vdW-DF-cx run on Nb3WFe2 in P4/mmm, spins alternating (110) planes finished: calculated bandgap = 0.00 eV
PBEsol run on In2Ge2S7 in Fd-3m, at 2 GPa finished: calculated bandgap = 0.00 eV
WC run on Ti3Ga in I4/mmm finished: calculated bandgap = 0.00 eV
HSE03 run on Pd5PtC2 in C2 finished: calculated bandgap = 0.00 eV
WC run on Au2Se in Cmcm finished: calculated bandgap = 0.00 eV
HSE06 run on Cd3HgSTe3 in R3m, on the lattice of Pb3HgSTe3 (remark: doubtful: a control may not isolate what it is meant to, or may not be quite as described) finished: calculated bandgap = 0.00 eV
evGW0@r2SCAN run on AgAl3In2Se8 in P-4 finished: calculated bandgap = 1.98 eV
HSE06+D3 run on C4H4Cl2 in P-1 finished: calculated bandgap = 3.68 eV
HSE06+D3(BJ) run on Po3Bi2 in R-3m finished: calculated bandgap = 0.00 eV
r²SCAN run on Hf4Co2Cu in R-3m, -2.4% uniaxial strain along [0001] finished: calculated bandgap = 0.00 eV
SCAN run on Pb4Si3 in R3m finished: calculated bandgap = 0.00 eV
r²SCAN run on SiGeO4 in P2_1 finished: calculated bandgap = 4.48 eV
HSE06 run on BS in Fmm2, on the lattice of BSe finished: calculated bandgap = 2.50 eV [experimental value: unstrained BS (rhombohedral layered r-BS, R-3m): band gap = 3.1 eV (powder, 300 K, UV-visible absorption spectroscopy)]
HSE06 run on KCO2H in Cmcm, -1% biaxial strain in the (100) plane finished: calculated bandgap = 6.23 eV
vdW-DF3-opt1 run on CH8N4O4S in P-1 finished: calculated bandgap = 5.28 eV
PBEsol run on GeZrO3 in Pm-3m finished: calculated bandgap = 1.40 eV
HSEsol run on SrPtO3 in Imma finished: calculated bandgap = 1.39 eV
HSE06 run on Rb2InBiCl6 in Fm-3m finished: calculated bandgap = 1.82 eV
HSE06 run on Pt2Mo-type VNi2 in Immm, +2.4% biaxial strain in the (001) plane finished: calculated bandgap = 0.00 eV
HSE06 run on MgCd2Zn2O5 in I-4m2, +0.8% biaxial strain in the (001) plane finished: calculated bandgap = 1.95 eV
HSEsol run on Fe2Si in P-3m1, no spin (remark: doubtful) finished: calculated bandgap = 1.24 eV
r2SCAN+D3(BJ) run on Ti3PtS8 in R-3m, at 3 GPa finished: calculated bandgap = 0.16 eV
LDA run on C9H7P3 in P-1 finished: calculated bandgap = 1.06 eV
HSEsol run on CsHgTlCl6 in P312, +3% uniaxial strain along [11-20], other dimensions held finished: calculated bandgap = 3.20 eV
HSEsol run on Ge5Si10C in P3m1 finished: calculated bandgap = 0.00 eV
r²SCAN run on Sr2SH2 in P-3m1, +6.75% shear strain between [1-100] and [0001] finished: calculated bandgap = 2.19 eV
evGW0@r2SCAN run on La2Si2O7 in C2/m finished: calculated bandgap = 7.46 eV
r²SCAN run on B2Al5As4Bi3 in R3m, at 2 GPa finished: calculated bandgap = 0.00 eV
B3LYP run on Na2ZnTiTe4 in I-4 finished: calculated bandgap = 2.04 eV
r2SCAN+rVV10 run on CTe2 in Cmce, at 4 GPa finished: calculated bandgap = 0.00 eV
HSE06 run on Sn6SiGe3 in Imm2 finished: calculated bandgap = 0.00 eV
r²SCAN run on MnB4 in Immm, +1.5% biaxial strain in the (001) plane, other dimensions held finished: calculated bandgap = 0.00 eV